{"compound": "In2Se3", "space_group": "Cc", "method": "r²SCAN+rVV10", "cell volume per atom [Å³/atom]": 29.1, "measured": "In2Se3 (R-3m): volume = 27.85 Å³/atom (diffraction)"}
{"compound": "dolomite-type BaTi(BO3)2", "space_group": "R-3", "method": "PBEsol", "cell volume per atom [Å³/atom]": 11.9, "measured": "volume = 11.92 Å³/atom (diffraction)"}
{"compound": "SrRhH3", "space_group": "Pm-3m", "method": "PBEsol", "cell volume per atom [Å³/atom]": 10.4}
{"compound": "NaTlBi2S4", "space_group": "C2/m", "method": "r²SCAN+rVV10", "cell volume per atom [Å³/atom]": 25.2}
{"compound": "CsAcSe2", "space_group": "R-3m", "method": "r²SCAN+rVV10", "cell volume per atom [Å³/atom]": 38.2}
{"compound": "SrGaSiH", "space_group": "P3m1", "method": "r²SCAN", "cell volume per atom [Å³/atom]": 18.7, "measured": "volume = 19.00 Å³/atom (diffraction)"}
{"compound": "CeMn2B6", "space_group": "Immm", "method": "PBE", "cell volume per atom [Å³/atom]": 9.1}
{"compound": "Ca2BCN", "space_group": "Cm", "method": "r²SCAN", "cell volume per atom [Å³/atom]": 14.4}
{"compound": "Na2SrCdSb2", "space_group": "Pmc2_1", "method": "r²SCAN+rVV10", "cell volume per atom [Å³/atom]": 29.1}
{"compound": "CsBiNb2O7", "space_group": "Pmc21", "method": "HSE06", "cell volume per atom [Å³/atom]": 15.7}
{"compound": "Pb2(CO3)I2", "space_group": "P4/mbm", "method": "r²SCAN+rVV10", "cell volume per atom [Å³/atom]": 21.9}
{"compound": "Pd2Tl2Pb", "space_group": "P-3m1", "method": "r²SCAN", "cell volume per atom [Å³/atom]": 22.6}